Computed values

Task: estimate the GGA-PBEsol result for defect chalcopyrite HgAl2Se4 in I-4.
Answer: volume 25.3 A^3/atom
In the lab, HgAl2Se4 (I-4) shows a volume of 24.99 Å³/atom (diffraction).

Q: What does HSE give for Mg2CdO3 in P-3m1 (at 6 GPa)?
A: The volume is 10.2 A^3/atom.

Q: What does HSE give for La2GaAl2Ge in P-6m2 (-0.5% biaxial strain in the (0001) plane)?
A: The volume is 23.8 A^3/atom.

Task: estimate the HSE result for MgAuZn in Pm.
Answer: volume 16.9 A^3/atom

Task: estimate the r²SCAN result for Hf4GaPbAs6 in I-42m.
Answer: volume 19.7 A^3/atom

Task: estimate the r²SCAN0 result for GeO2 in C2/m.
Answer: volume 9.5 A^3/atom
Experiment gives GeO2 (P42/mnm) a volume of 9.26 Å³/atom (diffraction).

Task: estimate the r²SCAN result for Y2CuTe in R3m.
Answer: volume 26.8 A^3/atom

Q: What does r²SCAN give for PbCdSn2Sb4 in I-4?
A: The volume is 38.0 A^3/atom.

Q: What does MS-PBEl give for Y2SbAs in P4/mmm?
A: The volume is 27.4 A^3/atom.

Task: estimate the rVV10 result for Sb2Se2Te in R3m (-2% uniaxial strain along [0001]).
Answer: volume 29.8 A^3/atom
In experiments on unstrained Sb2Se2Te (R3m), the volume is 28.79 Å³/atom (diffraction).

Task: estimate the r²SCAN result for copper(I) chromite (CuCrO2) in Cmcm (at 1.5 GPa).
Answer: volume 10.7 A^3/atom
In the lab, CuCrO2 (R-3m) at ambient pressure shows a volume of 10.91 Å³/atom (diffraction).

Q: What does GGA-PBEsol give for AgAuAl2O4 in P-6m2 (at 5 GPa)?
A: The volume is 10.7 A^3/atom.